Task: estimate the MACE-MPA-0 (machine-learned potential) result for neutral Hf_Zr in Hf1 Zr1 in P6̄m2, #187 (in the hafnium-rich limit, using a cell of 36 atoms).
Answer: E_form 0.00 eV

Q: What does DFT-LDA give for Ca3 S2 Se1 in P6̄m2, #187?
A: The hole conductivity effective mass (directional harmonic mean) is 0.686 mₑ.

Q: What does rSCAN give for Al2 As1 P1 in Pmn2₁, #31 (remark: doubtful)?
A: The electron effective mass is 0.32 mₑ.

Task: estimate the PBE+D3(BJ) result for a sheet of Hf2ZrSe6 in P-31m (2 layers).
Answer: cleavage energy 0.46 J m-2

Q: What does BLYP+D3(BJ) give for Al5 As2 P1 Sb2 in Cm, #8 (remark: doubtful: it includes the strain energy of another functional's geometry)?
A: The formation energy per atom is -0.48 eV/atom.

Task: estimate the revPBE result for YInZn2Si2N6 in P1.
Answer: calculated energy band gap 1.79 eV

Q: What does PET-OMat-S (machine-learned potential) give for a neutral S-on-Te antisite in Hg3S2Te in P3m1 (24-atom cell, from the pure elements)?
A: The E_form is -0.04 eV.

Task: estimate the GGA-PBEsol result for As3 Ga2 In2 P1 in Fmm2, #42.
Answer: highest phonon frequency at q = 0 for the cell used in the calculation 323.1 cm⁻¹ and mixing enthalpy with respect to P4̄m2 InGaAs₂ and P4̄m2 InGaP₂ 3.552 meV atom⁻¹

Q: What does GGA-PBEsol give for Hf1 O4 Zr1 in P2₁/m, #11?
A: The min. internuclear distance is 2.068 Å.

Q: What does MACE-MPA-0 (machine-learned potential) give for Ga2 S1 Se1 Te1 in Cc, #9?
A: The speed of sound (shear waves, polycrystal) is 1.972 km/s and the θD from the mean sound velocity is 216.1 K.

Task: estimate the WC result for a (001) surface slab of Fe (approx. thickness 13 Å, Ta instead of the outermost Fe).
Answer: calculated energy band gap 0.00 eV

Task: estimate the GGA-PBEsol result for neutral Vac_Cd (next to 4 S) in Cd2 S1 Se1 in P3m1, #156 (32 atoms per supercell, pure elements as reference).
Answer: E_form 3.81 eV

Q: What does rVV10 give for the (110) surface of stishovite (SiO2) in P42/mnm (5.9 Å film) (remark: doubtful: it includes the strain energy of another functional's geometry)?
A: The surface formation energy is 1.11 J m-2.
Experimentally, SiO2 (amorphous) has a mean surface energy of 0.259 J/m² (296 K, heat of solution).

Q: What does rev-vdW-DF2 give for As1 Mn1 in Pnma, #62 (remark: doubtful: it includes the strain energy of another functional's geometry)?
A: The formation energy per atom is -0.27 eV/atom.
Measurements on As1 Mn1 (P63/mmc) find a formation enthalpy of -56.9 kJ/mol (298.15 K).

Task: estimate the GGA-PBEsol result for the (001) face of F1 Li1 (16.0 Å slab).
Answer: electron affinity 0.72 eV
When F1 Li1 (Fm-3m) is measured, the electron affinity is 1 eV (nanostructure, 15 nm nanocrystalline film on Si(001), not epitaxial, (e).

Q: What does GGA-PBE give for Ni2 Ti1 W1 in P4/mmm, #123?
A: The average DOS within approximately ±0.2 eV of the Fermi level is 0.920 states/eV per atom, the mean Fermi speed is 2.951 10⁵ m/s, the largest local spin magnetic moment μ_spin is 0.000 Bohr magnetons and the spin polarization near EF is 0.90 %.

Task: estimate the rSCAN result for the (100) face of argutite (GeO₂) (6.6 Å slab).
Answer: electron affinity 6.05 eV

Q: What does GGA-PBEsol give for the (110) face of Heusler MnRh₂Sn (4.4 Å slab)?
A: The average distance from each atom to its closest neighbor is 2.596 Å, the z_max − z_min of the slab's atomic positions is 2.589 Å and the min. internuclear distance is 2.557 Å.

Task: estimate the PBE0@PBE result for the (11-20) surface of AlHfN2F in P-6m2 (11.6 Å film).
Answer: calculated energy band gap 2.45 eV

Task: estimate the PBE+D3 result for the (010) face of Cd2 Mg1 Te3 in Imm2, #44 (20.6 Å slab).
Answer: electron affinity 3.95 eV

Q: What does GGA-PBEsol give for a (001) film of CoPt (about 9 Å thick ({311} on the underlying cubic axes), with Pd for the outermost Pt)?
A: The average DOS within approximately ±0.2 eV of the Fermi level is 1.302 states/eV per atom, the spin polarization near EF is -73.74 % and the largest local spin magnetic moment μ_spin is 1.948 Bohr magnetons.

Task: estimate the HSE06@PBE result for a (0001) surface slab of Cd1 O3 Sn1 (slab thickness of about 15 Å, surface indexed in the ordered cell).
Answer: calculated Eg (direct) 3.115 eV

Task: estimate the r²SCAN result for the (100) face of matlockite-type BaFI (11.5 Å slab).
Answer: electron affinity 1.03 eV

Q: What does GGA-PBEsol give for the (100) surface of In3GaTe4 in I-42m (12.4 Å film)?
A: The surface formation energy is 0.21 J m-2.

Q: What does LAK give for neutral Vac_Si (next to 3 C and 1 Si) in C1 Si4 Sn1 in P3m1, #156 (-1.6% biaxial epitaxial strain on (0001) (ordered-phase indexing), 24-atom simulation cell)?
A: The average DOS within approximately ±0.4 eV of the Fermi level is 0.195 states/eV per atom.

Task: estimate the GGA-PBE result for neutral Vac_O (next to 3 In) in Al1 Ga1 In2 O6 in P1, #1 (30 atoms per supercell, pure elements as reference) (remark: doubtful: it includes the strain energy of another functional's geometry).
Answer: E_form 2.25 eV

Q: What does GGA-PBEsol give for Br_S in S1 Se2 Y2 in P6̄m2, #187 ((0001) biaxial strain ε∥ = -1% (ordered-cell indexing), 1 of 7 sublattice sites)?
A: The cell length a is 4.281 Å, the lattice parameter c is 8.933 Å, the average distance from the impurity site to the 3 nearest atoms is 2.639 Å and the per-atom volume change ΔV/V0 is -0.221 %.

Task: estimate the GGA-PBE result for Hf1 N8 Zr7 in C2/m, #12.
Answer: formation energy per atom -1.73 eV/atom

Q: What does DFT-LDA give for Cu_Ni in Ni2 Sc1 in Fd3̄m, #227 (doped with 6.25% copper)?
A: The average DOS within approximately ±0.4 eV of the Fermi level is 0.721 states/eV per atom.

Task: estimate the PBE+D3(BJ) result for PtTe2 in C2/m.
Answer: average DOS within approximately ±0.4 eV of the Fermi level 0.386 states/eV per atom, direction-averaged ωp 4.960 eV and direction-averaged ρλ 15.28 10⁻¹⁶ Ω m²
As measured, PtTe2 (P-3m1) has a plasma energy of 3.43 eV (in the basal plane, at 10 K, from infrared reflectivity, on a single crystal).

Task: estimate the HSE06@PBE result for the (001) face of tetragonal γ-LiAlO₂ (7.9 Å slab).
Answer: electron affinity 2.23 eV

Task: estimate the r²SCAN result for the (001) face of fcc La (12.8 Å slab) (remark: doubtful).
Answer: average DOS within approximately ±0.2 eV of the Fermi level 1.464 states/eV per atom